Relaxed structures from a DFT study of interstitial Cr in BeO (P63mc)

They can include metastable forms and reference structures, such as a clean host or a free molecule. Learned potentials proposed many of the starting structures, and made any amorphous part.

A periodic cell (Be112CrO112, charge +2, net moment 2 μB), relaxed in r2SCAN:
225
Lattice="-1.3454 11.6517 -4.3705 -9.4179 6.991 4.3705 9.4179 -2.3303 8.741" pbc="T T T"
Be -1.363 9.982 -3.01
O 0.073 10.865 -2.867
O -1.348 8.476 -2.8
O -2.729 10.89 -2.797
O -4.123 13.251 -2.76
Be -2.917 12.496 -2.271
Cr -1.24 11.566 -1.56
O -0.008 3.124 -0.549
O -1.348 5.443 -0.536
O -2.684 7.776 -0.544
O -0.006 7.775 -0.542
O -4.037 10.097 -0.532
O 1.344 10.097 -0.528
O -5.383 12.429 -0.538
O -2.705 12.426 -0.53
O -6.72 14.752 -0.536
O -1.344 10.124 -0.323
Be -0.092 1.613 -0.106
Be -1.361 3.907 -0.006
Be -2.691 6.218 -0.004
Be -0.003 6.219 0.001
Be -4.033 8.532 -0.001
Be -1.341 8.537 0.02
Be 1.346 8.535 0.008
Be -5.394 10.877 0.002
Be -6.734 13.201 0.002
Be -4.071 13.226 0.024
Be -8.053 15.51 -0.01
Be -2.76 10.81 0.142
Be 0.085 10.841 0.184
Be 1.474 0.855 1.289
O -0.003 1.53 1.595
O -4.046 3.9 1.648
O 1.343 3.871 1.645
O -5.374 6.219 1.636
O -2.688 6.213 1.648
O -4.028 8.549 1.645
O 4.027 8.545 1.644
O -8.076 10.88 1.643
O -5.38 10.88 1.645
O -9.416 13.202 1.648
O -6.729 13.206 1.649
O -8.073 15.539 1.642
O -1.343 3.87 1.651
O 0.001 6.209 1.65
O 2.686 6.211 1.65
O -6.726 8.547 1.662
O -1.345 8.53 1.675
O 1.344 8.541 1.657
O -2.716 10.882 1.722
O 2.687 10.874 1.653
O -4.041 13.209 1.655
O -1.363 13.22 1.72
O -5.382 15.535 1.65
O 0.023 10.859 1.766
Be 0.01 3.137 2.206
Be 2.701 3.126 2.191
Be -2.717 3.153 2.188
Be -4.03 5.446 2.18
Be -1.342 5.444 2.187
Be 1.344 5.442 2.187
Be 4.028 5.439 2.187
Be -5.357 7.762 2.156
Be -2.683 7.762 2.194
Be 0.001 7.761 2.199
Be 2.683 7.762 2.185
Be -6.727 10.126 2.157
Be -4.055 10.092 2.219
Be -1.344 10.08 2.23
Be 1.366 10.08 2.236
Be 4.023 10.097 2.17
Be -8.073 12.433 2.184
Be -5.387 12.434 2.189
Be -2.706 12.44 2.233
Be 0.012 12.435 2.229
Be -9.405 14.744 2.188
Be -6.721 14.753 2.186
Be -4.037 14.766 2.192
Be -8.021 17.069 2.2
O 4.03 0.773 3.827
O -2.69 3.104 3.834
O 0.003 3.097 3.844
O 2.686 3.093 3.831
O 5.371 3.097 3.834
O -6.688 5.417 3.793
O -4.024 5.434 3.833
O -1.34 5.43 3.837
O 1.346 5.428 3.837
O 4.028 5.431 3.837
O -5.344 7.762 3.804
O -2.681 7.761 3.842
O 0.004 7.759 3.847
O 2.684 7.761 3.838
O 5.355 7.762 3.817
O -6.715 10.139 3.804
O 4.018 10.095 3.826
O -8.076 12.434 3.835
O -5.38 12.441 3.834
O -6.731 14.76 3.833
O -4.036 14.765 3.841
O -8.055 7.795 3.923
O -4.045 10.095 3.853
O -1.352 10.089 3.863
O 1.351 10.086 3.865
O -2.697 12.434 3.866
O -0.003 12.434 3.867
O 1.344 0.754 4.053
Be -7.994 6.164 4.183
Be -6.562 8.645 4.271
Be 6.625 8.586 4.257
Be 4.043 -0.774 4.375
Be 2.699 1.547 4.392
Be 5.377 1.548 4.367
Be -4.035 3.886 4.373
Be -1.347 3.891 4.381
Be 1.356 3.887 4.38
Be 4.031 3.875 4.371
Be -5.344 6.209 4.36
Be -2.678 6.211 4.374
Be 0.003 6.209 4.377
Be 2.684 6.209 4.372
Be 5.361 6.198 4.36
Be -3.999 8.543 4.377
Be -1.338 8.535 4.383
Be 1.341 8.533 4.384
Be 4.004 8.543 4.364
Be -8.071 10.897 4.363
Be -5.367 10.908 4.377
Be -2.692 10.871 4.383
Be -0.003 10.867 4.379
Be 2.675 10.877 4.376
Be -6.729 13.211 4.371
Be -4.043 13.214 4.375
Be -1.347 13.206 4.38
Be -5.389 15.539 4.365
Be 0.042 1.622 4.495
O -6.65 8.588 5.93
O 6.718 -0.772 6.012
O 5.377 1.553 6.016
O -1.345 3.885 6.03
O 1.343 3.881 6.032
O 4.032 3.884 6.022
O 6.719 3.877 6.017
O -5.373 6.214 6.011
O -2.686 6.211 6.023
O 0.002 6.209 6.029
O 2.689 6.212 6.025
O 5.383 6.215 6.014
O -4.024 8.54 6.021
O -1.342 8.539 6.029
O 1.343 8.538 6.031
O 4.032 8.546 6.023
O -5.382 10.885 6.022
O -2.696 10.869 6.024
O -0.007 10.869 6.024
O 2.669 10.877 6.025
O -4.046 13.207 6.021
O -1.349 13.209 6.044
O 1.348 13.203 6.014
O -2.695 15.534 6.041
O 2.702 1.562 6.054
Be 6.718 0.789 6.538
Be -2.713 12.412 6.535
Be 0.013 12.412 6.532
Be -4.066 14.75 6.532
Be -1.362 14.747 6.507
Be 4.038 0.778 6.564
Be -0.003 3.126 6.591
Be 2.692 3.108 6.567
Be 5.375 3.102 6.551
Be 8.068 3.108 6.551
Be -4.021 5.435 6.555
Be -1.343 5.44 6.559
Be 1.344 5.436 6.558
Be 4.027 5.429 6.552
Be 6.712 5.417 6.556
Be 5.338 7.735 6.567
Be -5.353 7.763 6.559
Be -2.682 7.764 6.559
Be -0.002 7.762 6.558
Be 2.677 7.76 6.557
Be -4.037 10.095 6.556
Be -1.349 10.091 6.555
Be 1.33 10.091 6.555
Be 3.971 10.097 6.559
Be 2.689 12.429 6.553
O 8.037 -1.533 8.174
O 4.036 0.776 8.214
O 6.718 0.793 8.194
O 0 3.119 8.239
O 2.686 3.115 8.223
O 5.38 3.113 8.201
O -4.039 5.438 8.203
O -1.345 5.439 8.217
O 1.348 5.438 8.222
O 4.039 5.442 8.204
O -2.694 7.766 8.206
O 0 7.763 8.211
O 2.692 7.765 8.209
O -1.348 10.094 8.208
O 1.347 10.09 8.206
O -2.716 12.401 8.182
O 0.019 12.405 8.182
O -1.359 14.742 8.293
Be 6.659 -0.738 8.689
Be 2.693 1.553 8.739
Be 5.37 1.568 8.735
Be -1.354 3.89 8.739
Be 1.348 3.889 8.742
Be 4.041 3.887 8.729
Be -2.698 6.219 8.731
Be -0.001 6.218 8.731
Be 2.696 6.217 8.732
Be -1.35 8.541 8.734
Be 1.342 8.542 8.733
Be -2.707 10.843 8.737
Be 0.007 10.845 8.739
Be -1.352 13.041 8.651
O 1.339 3.892 10.442
O 0.004 6.216 10.408
O -1.349 8.547 10.385
Be 2.726 3.091 10.887
Be -1.368 5.451 10.878
Be 1.353 5.461 10.87
Be -0.005 7.794 10.901

A periodic cell (Be112CrO112), relaxed in r2SCAN with forces of up to 0.31 eV/Å left:
225
Lattice="-1.3454 11.6517 -4.3705 -9.4179 6.991 4.3705 9.4179 -2.3303 8.741" pbc="T T T"
Cr -1.342 11.656 -3.615
O -1.346 8.539 -2.715
O -4.044 13.211 -2.714
Be -1.363 10.123 -2.155
Be -2.667 12.425 -2.154
O 0 3.24 -0.595
O -1.354 5.479 -0.547
O -2.701 7.781 -0.541
O 0.006 7.784 -0.541
O -4.06 10.085 -0.525
O -1.347 10.099 -0.532
O 1.372 10.09 -0.526
O -5.375 12.416 -0.539
O -2.691 12.43 -0.531
O -6.697 14.733 -0.547
Be -0.007 1.813 -0.042
Be -1.369 3.951 -0.004
Be -2.699 6.237 -0.008
Be 0.003 6.24 -0.008
Be -4.047 8.542 0.002
Be -1.347 8.548 -0.007
Be 1.355 8.546 -0.001
Be -5.39 10.868 0.002
Be -2.699 10.872 -0.009
Be 0.008 10.87 -0.009
Be -6.713 13.189 -0.009
Be -4.034 13.205 -0.006
Be -8.03 15.486 -0.006
O -0.008 1.805 1.597
O -4.036 3.889 1.644
O 1.365 3.947 1.644
O -1.364 3.951 1.644
O -5.369 6.218 1.635
O -2.695 6.238 1.643
O 0.002 6.238 1.644
O 2.701 6.233 1.645
O -1.348 8.551 1.645
O 1.344 8.55 1.648
O 4.027 8.554 1.636
O -8.065 10.887 1.635
O -2.693 10.875 1.644
O 0.001 10.874 1.643
O -9.416 13.207 1.643
O -6.711 13.193 1.641
O -4.031 13.203 1.647
O -1.344 13.209 1.645
O -8.027 15.491 1.641
O -5.359 15.529 1.646
O -9.189 17.756 1.595
O -6.724 8.548 1.651
O -4.04 8.548 1.651
O -5.382 10.872 1.65
O 2.693 10.878 1.651
Be 1.339 0.75 2.217
Be -2.682 3.116 2.18
Be 2.684 3.112 2.181
Be 0 3.219 2.199
Be -4.023 5.441 2.175
Be 4.03 5.431 2.175
Be -1.352 5.476 2.183
Be 1.355 5.473 2.184
Be -5.378 7.769 2.184
Be -2.694 7.78 2.183
Be -0.003 7.782 2.181
Be 2.684 7.777 2.179
Be -6.726 10.103 2.183
Be -4.037 10.099 2.182
Be -1.346 10.102 2.177
Be 1.345 10.102 2.18
Be 4.035 10.103 2.184
Be -8.065 12.441 2.173
Be -5.373 12.423 2.18
Be -2.687 12.427 2.175
Be -0.002 12.426 2.176
Be -6.698 14.737 2.179
Be -9.408 14.766 2.178
Be -4.024 14.754 2.184
Be -7.971 17.037 2.197
O 1.349 0.776 3.84
O 4.039 0.771 3.834
O -2.675 3.107 3.832
O 0.001 3.132 3.846
O 2.68 3.102 3.834
O 5.376 3.102 3.832
O -6.611 5.374 3.774
O -3.996 5.431 3.826
O -1.336 5.449 3.835
O 1.339 5.445 3.836
O 4.009 5.411 3.826
O 5.269 7.703 3.775
O -8.015 7.796 3.832
O -5.364 7.763 3.837
O -2.686 7.773 3.834
O -0.011 7.773 3.833
O 2.654 7.765 3.829
O -6.725 10.117 3.836
O -4.034 10.101 3.833
O -1.347 10.101 3.83
O 1.338 10.1 3.832
O 4.02 10.094 3.837
O -5.376 12.431 3.829
O -2.687 12.427 3.827
O -0.002 12.428 3.828
O -8.06 12.467 3.824
O -6.713 14.763 3.83
O -4.029 14.758 3.837
Be -7.84 6.101 4.324
Be 6.509 8.414 4.322
Be 4.049 -0.778 4.373
Be 0.002 1.562 4.362
Be 2.694 1.551 4.366
Be 5.38 1.551 4.365
Be -4.014 3.876 4.364
Be -1.34 3.895 4.375
Be 1.345 3.891 4.375
Be 4.022 3.867 4.366
Be -5.312 6.206 4.367
Be -2.67 6.22 4.369
Be 0 6.221 4.372
Be 2.675 6.21 4.368
Be 5.34 6.163 4.366
Be -4.027 8.549 4.369
Be 1.324 8.547 4.368
Be 3.972 8.537 4.368
Be -6.699 8.561 4.389
Be -1.348 8.55 4.368
Be -8.047 10.939 4.367
Be -5.375 10.881 4.367
Be -2.69 10.876 4.364
Be -0.004 10.877 4.364
Be 2.682 10.876 4.366
Be 5.356 10.893 4.388
Be -6.714 13.222 4.365
Be -4.031 13.2 4.358
Be -1.345 13.203 4.365
Be 1.344 13.198 4.358
Be -5.377 15.542 4.361
O 6.726 -0.77 6.021
O 2.689 1.549 6.018
O 5.38 1.553 6.016
O -1.34 3.887 6.026
O 1.345 3.883 6.027
O 4.023 3.865 6.018
O 6.721 3.885 6.013
O -5.311 6.202 6.014
O -2.666 6.217 6.02
O 0.001 6.216 6.025
O 2.673 6.205 6.02
O 5.335 6.165 6.013
O 6.51 8.415 5.967
O -4.031 8.547 6.018
O -1.349 8.549 6.019
O 1.322 8.546 6.019
O 3.971 8.53 6.014
O -6.716 8.55 6.028
O -5.38 10.874 6.016
O -2.692 10.874 6.015
O -0.003 10.876 6.015
O 2.688 10.871 6.014
O -4.039 13.192 6.003
O -1.346 13.2 6.016
O 1.35 13.19 6.003
O -2.696 15.533 6.034
Be 5.378 3.106 6.548
Be 8.068 3.123 6.544
Be 6.715 5.442 6.548
Be -1.347 10.101 6.55
Be 1.342 10.099 6.548
Be 2.701 12.419 6.544
Be -4.067 14.74 6.51
Be 4.037 0.777 6.551
Be 6.725 0.784 6.552
Be 0.002 3.107 6.556
Be 2.684 3.097 6.555
Be -3.995 5.433 6.554
Be -1.335 5.438 6.56
Be 1.338 5.433 6.559
Be 4.01 5.41 6.554
Be 5.283 7.711 6.568
Be -5.374 7.761 6.552
Be -2.689 7.77 6.552
Be -0.011 7.769 6.556
Be 2.654 7.76 6.555
Be -4.037 10.097 6.551
Be 4.034 10.088 6.55
Be -2.693 12.424 6.551
Be 0.002 12.425 6.55
Be -1.345 14.747 6.557
O 8.018 -1.521 8.203
O 4.037 0.778 8.201
O 6.726 0.798 8.205
O 0.001 3.107 8.212
O 2.688 3.104 8.208
O 5.38 3.114 8.199
O -4.02 5.438 8.205
O -1.34 5.437 8.215
O 1.34 5.435 8.214
O 4.024 5.432 8.205
O -2.691 7.768 8.202
O -0.004 7.768 8.209
O 2.68 7.762 8.205
O -1.347 10.101 8.199
O 1.348 10.096 8.198
O -2.706 12.417 8.204
O 0.015 12.418 8.203
O -1.348 14.696 8.2
Be 5.378 1.563 8.736
Be -1.343 3.883 8.744
Be 1.345 3.882 8.745
Be 4.037 3.885 8.731
Be -2.685 6.218 8.741
Be 0 6.216 8.746
Be 2.687 6.212 8.742
Be -1.352 8.55 8.73
Be 1.346 8.547 8.731
Be -2.698 10.868 8.736
Be 0.003 10.869 8.735
Be -1.345 13.176 8.756
O 1.353 3.879 10.405
O 0.001 6.224 10.406
O -1.355 8.559 10.374
Be 2.725 3.087 10.88
Be -1.353 5.444 10.929
Be 1.355 5.442 10.928
Be -0.001 7.808 10.882

A periodic cell (Be112CrO112, charge -2, net moment 2 μB), relaxed in r2SCAN:
225
Lattice="-1.3454 11.6517 -4.3705 -9.4179 6.991 4.3705 9.4179 -2.3303 8.741" pbc="T T T"
O -1.368 8.557 -2.766
O -0.002 10.887 -2.752
O -2.682 10.884 -2.726
O -4.02 13.207 -2.708
Be -1.347 10.104 -2.21
Be -2.682 12.431 -2.183
O -0.075 7.737 -0.684
O -2.728 7.754 -0.577
O -1.354 10.093 -0.587
O 1.347 10.118 -0.612
O 0 3.116 -0.536
O -1.357 5.432 -0.541
O -4.021 10.089 -0.517
O -5.367 12.419 -0.512
O -2.681 12.424 -0.533
O -6.727 14.764 -0.523
Be 1.345 8.488 -0.287
Be -1.376 8.531 -0.078
Be -0.017 10.91 -0.06
Be -0.006 1.565 -0.011
Be -1.352 3.885 -0.005
Be -2.694 6.215 -0.009
Be -0.01 6.229 -0.008
Be -4.042 8.54 0.002
Be -5.373 10.862 0.014
Be -2.669 10.862 0.038
Be -6.724 13.191 -0.008
Be -4.027 13.191 0.008
Be -8.07 15.542 -0.007
O 1.337 8.174 1.172
O -1.444 8.483 1.529
O -0.147 11.048 1.501
O 2.833 11.023 1.53
O -0.002 1.564 1.637
O -1.354 3.877 1.645
O 1.342 3.889 1.647
O -5.388 6.21 1.647
O -2.712 6.198 1.643
O -0.034 6.18 1.647
O 2.715 6.176 1.646
O -4.067 8.534 1.646
O 4.108 8.487 1.553
O -9.42 13.193 1.623
O -6.72 13.186 1.624
O -1.368 13.254 1.643
O -8.07 15.539 1.621
O -5.356 15.539 1.608
O -4.036 3.885 1.654
O -6.732 8.541 1.657
O -8.07 10.875 1.655
O -5.383 10.867 1.662
O -2.71 10.863 1.665
O -4.032 13.198 1.65
Be 0.019 7.857 2.045
Be 2.659 7.852 2.053
Be -0.02 12.46 2.148
Be -9.452 14.745 2.104
Be -6.688 14.74 2.109
Be -8.07 17.11 2.143
Be 1.343 0.797 2.158
Be -2.685 3.101 2.182
Be -0.002 3.119 2.176
Be 2.685 3.121 2.178
Be -4.04 5.433 2.177
Be -1.35 5.437 2.19
Be 4.034 5.439 2.19
Be 1.341 5.472 2.184
Be -5.396 7.769 2.178
Be -2.721 7.756 2.158
Cr 1.324 9.775 2.165
Be -1.096 9.968 2.182
Be -6.73 10.101 2.181
Be -4.017 10.096 2.18
Be -8.072 12.429 2.173
Be -5.374 12.419 2.18
Be -2.675 12.395 2.174
Be -4.019 14.749 2.169
Be 3.609 9.864 2.306
Be 2.145 8.848 3.729
Be 0.216 9.025 3.658
O -6.654 14.727 3.693
O 1.345 0.819 3.78
O 4.029 0.809 3.794
O -2.694 3.088 3.83
O -0.002 3.117 3.826
O 2.688 3.123 3.829
O 5.388 3.101 3.835
O -6.727 5.439 3.823
O -4.055 5.426 3.823
O -1.386 5.392 3.84
O 4.069 5.393 3.843
O 1.339 5.461 3.849
O -2.812 7.748 3.833
O -8.078 7.775 3.83
O -5.419 7.769 3.826
O 5.473 7.759 3.831
O -6.732 10.106 3.834
O -4.038 10.091 3.842
O -8.075 12.441 3.825
O -5.368 12.418 3.829
O -2.675 12.41 3.839
O -0.016 12.464 3.842
O -4 14.741 3.804
O -1.313 10.044 3.938
O 4.036 10.076 3.93
O 2.965 7.633 3.984
O -0.321 7.654 3.981
O 1.319 10.26 4.161
Be 4.064 -0.753 4.334
Be -5.353 15.528 4.31
Be 0.002 1.565 4.364
Be 2.688 1.564 4.354
Be 5.377 1.553 4.382
Be -4.028 3.879 4.354
Be -1.355 3.873 4.366
Be 1.341 3.903 4.364
Be 4.047 3.873 4.371
Be -8.067 6.224 4.353
Be -5.388 6.216 4.354
Be -2.714 6.191 4.363
Be -0.037 6.198 4.412
Be 2.717 6.178 4.42
Be 5.393 6.204 4.362
Be -4.097 8.544 4.371
Be -6.745 8.556 4.36
Be 6.768 8.553 4.363
Be -8.076 10.893 4.369
Be -5.382 10.878 4.369
Be -2.697 10.863 4.38
Be -6.718 13.218 4.362
Be -4.027 13.198 4.363
Be -1.355 13.228 4.367
Be -1.556 8.438 4.514
Be 4.19 8.49 4.468
Be -0.03 11.007 4.518
Be 2.724 10.959 4.485
O 2.692 1.582 6.01
O 5.403 1.6 6.024
O -1.348 3.89 6.014
O 1.344 3.889 6.02
O 4.041 3.887 6.026
O 6.728 3.894 6.015
O -5.376 6.221 5.99
O -2.693 6.218 6.013
O 5.375 6.219 6.016
O -4.053 8.544 6.02
O -6.733 8.558 5.999
O -5.38 10.866 6.016
O -2.705 10.875 6.032
O -4.021 13.194 6.016
O -1.345 13.216 6.024
O 1.345 13.205 6.027
O -2.666 15.536 6.01
O -0.003 6.188 6.063
O 2.69 6.183 6.069
O -1.404 8.543 6.107
O 4.082 8.547 6.09
O -0.045 10.912 6.12
O 2.728 10.901 6.106
O 1.345 8.541 6.173
Be 6.727 0.742 6.544
Be 4.063 0.794 6.528
Be -0.008 3.124 6.549
Be 2.691 3.115 6.547
Be -4.028 5.435 6.539
Be 6.713 5.439 6.533
Be -5.394 7.778 6.54
Be -4.016 14.762 6.532
Be -1.343 14.771 6.545
Be 5.389 3.117 6.556
Be 8.071 3.104 6.551
Be -1.35 5.44 6.571
Be 1.342 5.436 6.577
Be 4.033 5.437 6.567
Be -2.724 7.752 6.609
Be 0.025 7.771 6.56
Be 2.666 7.774 6.557
Be 5.403 7.764 6.589
Be -4.047 10.095 6.559
Be -1.374 10.097 6.601
Be 1.346 10.063 6.568
Be 4.061 10.098 6.591
Be -2.694 12.428 6.551
Be 2.698 12.438 6.585
Be -0.008 12.451 6.594
O 8.082 -1.551 8.21
O 4.049 0.801 8.214
O 6.723 0.774 8.214
O 0.005 3.117 8.204
O 2.691 3.114 8.206
O 5.38 3.112 8.209
O -4.023 5.429 8.161
O -1.347 5.431 8.209
O 1.345 5.436 8.227
O 4.033 5.432 8.216
O -2.713 7.761 8.229
O -0.018 7.756 8.244
O 2.707 7.757 8.242
O -1.356 10.093 8.231
O 1.346 10.107 8.235
O -2.68 12.42 8.196
O 0.001 12.443 8.222
O -1.321 14.765 8.191
Be 6.736 -0.779 8.734
Be 2.695 1.567 8.736
Be 5.392 1.564 8.737
Be -1.341 3.891 8.737
Be 1.346 3.891 8.74
Be 4.036 3.886 8.738
Be 2.69 6.217 8.747
Be 1.343 8.537 8.728
Be -2.691 10.871 8.744
Be 0.001 10.865 8.734
Be -1.352 13.214 8.723
Be -2.701 6.201 8.8
Be -0.011 6.214 8.754
Be -1.355 8.53 8.761
O 1.354 3.883 10.388
O -2.602 6.249 10.382
O 0.023 6.213 10.401
O -1.338 8.558 10.403
Be 2.691 3.109 10.918
Be 1.343 5.442 10.922
Be -1.363 5.454 10.915
Be -0.001 7.769 10.92

A periodic cell (Be112CrO112, charge -3, net moment 3 μB), relaxed in r2SCAN:
225
Lattice="-1.3454 11.6517 -4.3705 -9.4179 6.991 4.3705 9.4179 -2.3303 8.741" pbc="T T T"
O -1.365 8.508 -2.716
O -2.776 10.827 -2.653
O -4.178 13.195 -2.726
O 0.146 10.569 -2.561
Be -1.341 10.068 -2.145
Be -2.883 12.46 -2.045
O 0.016 3.176 -0.706
O -1.351 5.465 -0.577
O -2.699 7.763 -0.542
O 0.003 7.77 -0.533
O 1.408 10.033 -0.466
O -4.069 10.064 -0.517
O -1.365 10.067 -0.491
O -5.417 12.423 -0.527
O -6.741 14.752 -0.53
O -2.807 12.352 -0.433
Be 0.073 1.549 -0.249
Be -1.356 3.87 -0.021
Be -2.695 6.214 -0.004
Be 0 6.206 -0.019
Be -4.045 8.531 -0.004
Be -1.351 8.531 0.01
Be 1.367 8.51 0.028
Be -2.709 10.85 0.047
Be 0.011 10.818 0.036
Be -5.385 10.874 -0.001
Be 2.709 10.858 0.021
Be -6.738 13.203 0.002
Be -5.391 15.526 0.003
Be -8.081 15.555 0.011
Be -4.056 13.201 0.057
O 0.355 0.496 0.945
O -1.697 4.111 1.529
O 1.617 4.104 1.513
O -6.667 8.575 1.545
O -5.402 6.22 1.644
O -0.008 6.235 1.638
O -2.752 6.298 1.649
O -4.037 8.558 1.641
O -8.048 10.885 1.592
O -5.365 10.883 1.641
O -9.424 13.195 1.632
O -6.712 13.181 1.644
Be 0.073 1.666 1.697
O -4.13 3.887 1.653
O 2.737 6.29 1.656
O -1.344 8.54 1.663
O 1.353 8.533 1.675
O 4.051 8.57 1.663
O -2.69 10.849 1.689
O 0.007 10.839 1.687
O 2.694 10.873 1.67
O -4.045 13.208 1.694
O -8.024 15.437 1.66
O -5.38 15.517 1.661
O -1.345 13.162 1.843
Be 1.52 0.512 2.174
Be 2.14 2.778 2.235
Be -2.735 3.108 2.178
Cr -0.054 3.369 2.224
Be -4.062 5.44 2.181
Be 4.049 5.404 2.167
Be -1.421 5.509 2.177
Be 1.412 5.491 2.178
Be -5.372 7.771 2.164
Be -2.708 7.799 2.19
Be 0 7.764 2.188
Be 2.719 7.788 2.2
Be -6.705 10.099 2.157
Be -4.034 10.1 2.198
Be -1.344 10.094 2.202
Be 1.346 10.089 2.198
Be 4.042 10.109 2.195
Be -8.068 12.428 2.166
Be -5.372 12.417 2.205
Be -2.663 12.428 2.203
Be -0.032 12.42 2.201
Be -9.415 14.747 2.182
Be -6.701 14.71 2.193
Be -4.045 14.748 2.227
Be -7.966 16.948 2.254
O -7.902 7.832 3.544
Be -0.005 1.587 3.736
O 4.055 0.75 3.841
O 2.638 3.043 3.848
O 5.375 3.092 3.83
O -4.034 5.428 3.836
O -1.364 5.447 3.849
O 4.025 5.42 3.835
O -5.326 7.753 3.805
O -2.678 7.771 3.841
O 0.003 7.758 3.84
O 2.694 7.767 3.848
O -6.681 10.103 3.787
O -4.018 10.083 3.832
O 1.344 10.085 3.847
O 4.02 10.095 3.836
O -5.381 12.432 3.84
O -8.065 12.465 3.789
O -6.705 14.746 3.845
O 1.415 0.643 3.869
O -2.714 3.099 3.859
O -6.726 5.443 3.852
O 1.352 5.436 3.85
O 5.381 7.774 3.853
O -1.339 10.088 3.852
O -2.713 12.409 3.886
O 0.017 12.406 3.883
O -4.04 14.751 3.866
O -0.037 3.123 4.24
Be 3.995 3.843 4.309
Be -6.686 8.541 4.288
Be -8.039 10.882 4.328
Be 2.668 1.503 4.395
Be 5.372 1.549 4.361
Be -5.392 6.202 4.372
Be -2.696 6.214 4.372
Be -0.002 6.192 4.366
Be 2.693 6.2 4.367
Be 5.372 6.214 4.364
Be -4.025 8.544 4.369
Be -1.34 8.54 4.372
Be 1.347 8.535 4.369
Be 4.043 8.545 4.377
Be 6.759 8.606 4.43
Be -5.368 10.873 4.418
Be -2.695 10.868 4.389
Be 0 10.87 4.384
Be 2.684 10.869 4.376
Be -6.716 13.198 4.38
Be -4.04 13.195 4.401
Be -1.351 13.202 4.353
Be 1.34 13.193 4.391
Be -5.371 15.529 4.388
Be -2.682 15.527 4.367
Be -1.38 3.872 4.464
Be 1.334 3.85 4.453
Be -8.189 6.369 4.476
O 6.712 -0.764 5.987
O 2.689 1.531 6.044
O 5.37 1.548 6.013
O 4.029 3.857 6.001
O 6.71 3.874 6.008
O -5.332 6.165 6.035
O -2.685 6.215 6.023
O -0.001 6.202 6.023
O 2.69 6.208 6.019
O 5.361 6.186 6.015
O -6.641 8.407 5.95
O -4.007 8.532 6.016
O -1.338 8.537 6.02
O 1.334 8.536 6.016
O 4.005 8.532 6.024
O -5.234 10.932 5.983
O -2.654 10.868 6.033
O -0.007 10.87 6.033
O 2.64 10.869 6.024
O -4.017 13.235 6.044
O -1.347 13.21 6.03
O 1.319 13.208 6.04
O -2.689 15.541 6.008
O -1.401 3.905 6.105
O 1.385 3.895 6.095
Be 6.719 0.777 6.538
Be -0.007 3.054 6.511
Be 5.37 3.096 6.543
Be 8.065 3.107 6.538
Be 4.031 5.404 6.531
Be 6.714 5.425 6.548
Be -5.334 7.739 6.548
Be -2.686 7.767 6.546
Be -0.003 7.757 6.542
Be 2.682 7.759 6.54
Be -4.045 10.11 6.537
Be 4.027 0.771 6.566
Be 2.695 3.084 6.566
Be -4.011 5.415 6.559
Be -1.352 5.434 6.572
Be 1.351 5.427 6.564
Be 5.351 7.737 6.573
Be -1.345 10.098 6.555
Be 1.322 10.095 6.553
Be 3.969 10.087 6.562
Be -2.69 12.431 6.553
Be -0.017 12.437 6.561
Be 2.65 12.43 6.565
Be -4.02 14.77 6.577
Be -1.342 14.772 6.56
O 8.016 -1.537 8.101
O 4.03 0.767 8.214
O 6.702 0.769 8.169
O -0.004 3.113 8.225
O 2.7 3.085 8.212
O 5.378 3.1 8.202
O -4.018 5.425 8.21
O -1.348 5.447 8.207
O 1.35 5.443 8.199
O 4.041 5.41 8.178
O -2.692 7.768 8.191
O -0.003 7.775 8.182
O 2.686 7.772 8.174
O -1.354 10.102 8.199
O 1.33 10.102 8.195
O -2.699 12.426 8.208
O -0.011 12.434 8.214
O -1.357 14.763 8.206
Be 6.734 -0.77 8.734
Be 5.375 1.546 8.749
Be 1.34 3.862 8.717
Be 4.029 3.869 8.74
Be -2.691 6.218 8.73
Be -0.003 6.218 8.709
Be 2.714 6.219 8.687
Be 1.351 8.549 8.711
Be -1.357 8.551 8.716
Be -2.711 10.874 8.73
Be -0.011 10.882 8.735
Be -1.353 13.224 8.744
O 1.345 3.87 10.344
O -0.004 6.225 10.32
O -1.366 8.554 10.341
Be 1.404 5.45 10.771
Be 0.007 7.795 10.835
Be -1.361 5.442 10.877
Be 2.667 3.121 10.956
